We ran DFT-r2SCAN on zircon-type neodymium vanadate and found that its formation energy is -3.27 eV per atom.
When gallium trifluoride (R$\bar{3}$c, no. 167) is calculated with BEEF-vdW, with its ensemble's spread, the formation energy is -2.67 eV per atom. As measured, GaF3 (R-3c) has a formation enthalpy of -1160 kJ/mol, or -3.01 eV/atom (298 K, thermochemical tables).
When cadmoselite (cadmium selenide) is calculated with MACE-MPA-0 (a learned potential that was trained on PBE), at its own relaxed structure and not DFT's, the formation energy is -0.64 eV per atom. As measured, it has a formation enthalpy of -32.6 kcal/mol (300 K).
We ran DFT-r2SCAN on 1T-vanadium diselenide and found that its formation energy is -0.84 eV per atom.
When chalcopyrite ZGP (I$\bar{4}$2d, no. 122) is calculated with AM05, the formation energy is -0.21 eV per atom. Experiment gives it a formation enthalpy of -96.7 kJ/mol.
When cobalt monophosphide (Pnma, no. 62) is calculated with r2SCANh, the formation energy is -0.40 eV per atom. As measured, it has a formation enthalpy of -125.5 kJ/mol (rhomb, 298 K).
When HoPO4 (I41/amd) is calculated with revTPSS, the formation energy is -3.07 eV per atom. Measurements on it find a formation enthalpy of -1972 kJ/mol (powder, 298.15 K, oxide-melt solution calorimetry).
We ran r2SCANh on Mg$_2$Cu (Fddd, no. 70) and found that its formation energy is -0.10 eV per atom. Experiment gives it a formation enthalpy of -6.95 kcal/mol (298 K).
When CaC2-type lutetium dicarbide (I4/mmm, no. 139) is calculated with SCAN, the formation energy is -0.25 eV per atom. When it is measured, the formation enthalpy is -117 kJ/mol (298 K).
We ran optB86b-vdW on beta-NaFeO2-type LGSe and found that its formation energy is -0.90 eV per atom.
When hexagonal tetraphosphorus decaoxide (R3c, no. 161) is calculated with r2SCAN+D4, the formation energy is -2.09 eV per atom. Measurements on P4O10 (R3c) find a formation enthalpy of -713.2 kcal/mol (hexagonal (H form), 298 K).
We ran DFT-r2SCAN on iron disilicide (Cmce, no. 64) and found that its formation energy is -0.28 eV per atom. As measured, it has a formation enthalpy of -18.6 kcal/mol (298 K).
When layered LiVO$_2$ (R$\bar{3}$m, no. 166) is calculated with HSEsol, the formation energy is -2.63 eV per atom.
When titanium(IV) chloride (P2$_1$/c, no. 14) is calculated with B3LYP (remark: it relaxed far from the starting structure), the formation energy is -1.84 eV per atom.
When lithium metagermanate (Cmc2$_1$, no. 36) is calculated with optB86b-vdW, the formation energy is -2.10 eV per atom.
We ran rev-vdW-DF2 on Ni3S2 (R32) and found that its formation energy is -0.42 eV per atom. In the lab, Ni3S2 (R32) shows a formation enthalpy of -47.5 kcal/mol (298 K, H2-H2S equilibrium).
We ran B3LYP on NiAs-type PtPb and found that its formation energy is -0.41 eV per atom. Experiment gives it a formation enthalpy of -69.39 kJ/mol (high-temperature direct synthesis calorimetry).
When Na2MnGe2Se6 (I4/mcm) is calculated with vdW-DF2, the formation energy is -0.59 eV per atom.
When η-Ti$_4$Ni$_2$O is calculated with DFT-HSE06, the formation energy is -1.10 eV per atom.
We ran BLYP on CaB6 (Pm-3m) and found that its formation energy is -0.48 eV per atom. Experiment gives it a formation enthalpy of -28.6 kcal/mol (298 K).
When Pt$_2$Al$_3$ (P$\bar{3}$m1, no. 164) is calculated with r2SCAN+rVV10, corrected for spin-orbit coupling, the formation energy is -1.03 eV per atom. When it is measured, the formation enthalpy is -475 kJ/mol (quoted from the de Boer and Pretorius compilations).
We ran PBE0 on Cs2AgSbCl6 double perovskite (Fm-3m) and found that its formation energy is -1.40 eV per atom.
We ran SCAN on NaBO2 (R-3c) and found that its formation energy is -2.47 eV per atom. When it is measured, the formation enthalpy is -234 kcal/mol (polycrystal, 298 K, solution calorimetry).
We ran optB88-vdW on δ-titanium dihydride (Fm$\bar{3}$m, no. 225) and found that its formation energy is -0.53 eV per atom. In experiments on it, the formation enthalpy is -144 kJ/mol (cubic, 298 K).